Computed values

At the revPBE+D3(BJ) level, cubic BN (boron nitride) (Fm-3m, No. 225) shows a volume per atom of 5.2 Å³ per atom. As measured, BN (F-43m) has a volume of 5.91 Å³/atom (diffraction).